DFT results

compound & symmetry & theory & net magnetization [μB per atom] & measured \\
\hline
orthorhombic Ti4Tc3Pt & Pmmm, orthorhombic & r2SCAN & 0.00 & - \\
cubic Mn2VGa & Fm-3m, cubic & r2SCAN & 1.11 & saturation moment per atom = 0.47 μB (polycrystal, 5 K, magnetometry) \\
1T-HfS2 & P-3m1, trigonal & rev-vdW-DF2 & 0.00 & - \\
cubic Ca2Ru2O7 & Fd-3m, cubic & HSE06 & 0.00 & - \\
NaBaP3O9 & P-1 & r²SCAN+rVV10 & 0.00 & - \\
Nb4AlC2 & Cmcm & r2SCAN & 0.00 & - \\
SrPd2P2 & P4/mmm & r2SCAN & 0.00 & - \\
orthorhombic BaSiN2 & Cmce, orthorhombic & r2SCAN & 0.00 & - \\